Simulation summary

Ba2MnSbO6 (R-3m, rhombohedral) was studied in r2SCAN+U, where its volume equals 15 Å^3/atom.
Ni2PdP (Cmcm) was studied in r2SCAN, where its volume equals 12 Å^3/atom.
Within PBE, CeOs3IrB4 (P2) is found to have a volume of 13 Å^3/atom.
Cl2·2H2O (C2, monoclinic) was studied in r2SCAN+D4, where its volume equals 14 Å^3/atom.
Lu2AuS2F3 (R-3m) was studied in HSE06, where its volume equals 19 Å^3/atom.
Lu6VSb2 (P-62m, hexagonal) was studied in PBE, where its volume equals 26 Å^3/atom.
Zr6FeSb2 (P-62m) (no spin) was studied in r2SCAN, where its volume equals 21 Å^3/atom.
BaFeCuAs2 (P21/c) was studied in r2SCAN, where its volume equals 21 Å^3/atom.
Na2CeAs2 (P-3m1, trigonal) was studied in r2SCAN+rVV10, where its volume equals 25 Å^3/atom.
Within r2SCAN+rVV10, BaCu2As4 (Fddd, orthorhombic) is found to have a volume of 22 Å^3/atom.
Within r2SCAN+U, Na3NiO4 (Pmn21) is found to have a volume of 13 Å^3/atom.
La2GeCl2 (R-3m) was studied in r2SCAN+rVV10, where its volume equals 31 Å^3/atom.
Within PBE, KPt2S3 (R-3m, rhombohedral) is found to have a volume of 24 Å^3/atom. Experimentally, KPt2S3 (R-3m) has a volume of 22.63 Å³/atom (diffraction).
Sn2(PO4)Cl (Ama2) was studied in r2SCAN+rVV10, where its volume equals 17 Å^3/atom. When it is measured, the volume is 17.37 Å³/atom (diffraction).
Within r2SCAN+U, LiCu3Fe4O12 (Im-3) is found to have a volume of 10 Å^3/atom.
Within PBE, Ti2TaB6 (P6/mmm, hexagonal) is found to have a volume of 9 Å^3/atom.